DFT-r2SCAN predicts that ScAl3 (P63/mmc) has a V/N of 17.2 Å³ per atom.

DFT-r2SCAN gives ScPdPt (P6_3/mmc) a V/N of 16.3 Å³ per atom.

DFT-r2SCAN predicts that RhBiAs (P21/c) has a V/N of 21.0 Å³ per atom.

DFT-r2SCAN gives YRhP (P-6m2) a V/N of 18.5 Å³ per atom.

DFT-r2SCAN gives alpha′H-Ca2SiO4 (Pnma) a V/N of 13.0 Å³ per atom. In experiments on Ca2SiO4 (Pnma), the volume is 13.72 Å³/atom (diffraction).

DFT-r2SCAN predicts that V4FeRu5 (P4/mmm) has a V/N of 13.4 Å³ per atom.

r2SCAN+rVV10 gives Na4Dy3TmSe8 (R-3m) a V/N of 24.8 Å³ per atom.

r2SCAN+rVV10 predicts that Tl2UCl4F2 (C2/m) has a V/N of 25.3 Å³ per atom.

DFT-r2SCAN predicts that Ba3SrNi (Pm-3m) has a V/N of 49.9 Å³ per atom.

DFT-r2SCAN predicts that CaMnCuC (P4/nmm) has a V/N of 14.8 Å³ per atom.

DFT-r2SCAN gives Ce2ThN3 (P-3m1) a V/N of 16.9 Å³ per atom.

DFT-r2SCAN gives PrAgAs2 (Pnma) a V/N of 22.3 Å³ per atom. Experimentally, it has a volume of 21.57 Å³/atom (diffraction).

DFT-r2SCAN predicts that NbIrGa (P-62m) has a V/N of 15.5 Å³ per atom.

r2SCAN+rVV10 predicts that C16H20O2 (P-1) has a V/N of 8.2 Å³ per atom. As measured, C16H20O2 (P-1) has a volume of 8.65 Å³/atom (100 K, diffraction).

DFT-r2SCAN gives Fe4CoRh (C2/m) a V/N of 12.2 Å³ per atom.

DFT-r2SCAN predicts that BaPt2Cu (R-3m) has a V/N of 23.6 Å³ per atom.

DFT-r2SCAN predicts that ZrTa(PO4)3 (R3c) has a V/N of 14.8 Å³ per atom.

r2SCAN+rVV10 gives C4H4F3LiO6S (P2_1/c) a V/N of 10.7 Å³ per atom. Measurements on C4H4F3LiO6S (P21/c) find a volume of 11.26 Å³/atom (110 K, diffraction).

DFT-r2SCAN gives Ni14PtGe (Amm2) a V/N of 11.1 Å³ per atom.

DFT-r2SCAN predicts that SrZn6Si2 (P4/mmm) has a V/N of 16.9 Å³ per atom.

DFT-r2SCAN predicts that Ca4Mg (C2/m) has a V/N of 38.7 Å³ per atom.

DFT-r2SCAN gives Nb6MoRu (Pm-3) a V/N of 17.3 Å³ per atom.

DFT-r2SCAN predicts that IrAl6Si2 (P-62m) has a V/N of 15.9 Å³ per atom.

DFT-r2SCAN predicts that Cu5Ga2S7 (C2) has a V/N of 18.0 Å³ per atom.

DFT-r2SCAN gives LaPd4B (P6/mmm) a V/N of 16.6 Å³ per atom.

r2SCAN+U gives K3Cu2FeF9 (P-3m1) a V/N of 13.3 Å³ per atom.

r2SCAN+rVV10 predicts that Rb4CeNp3S8 (R-3m) has a V/N of 28.9 Å³ per atom.

r2SCAN+rVV10 predicts that RbLaCl4 (Pnma) has a V/N of 27.3 Å³ per atom.

r2SCAN+rVV10 gives C4H7K3O12P2 (P-1) a V/N of 11.9 Å³ per atom. As measured, it has a volume of 12.42 Å³/atom (diffraction).

r2SCAN+rVV10 predicts that K2Ca3Cl8 (C2/m) has a V/N of 30.8 Å³ per atom.

DFT-r2SCAN gives Sc2Pd5Pt (Pbam) a V/N of 15.7 Å³ per atom.

DFT-r2SCAN gives AuZnGa4 (P222) a V/N of 17.4 Å³ per atom.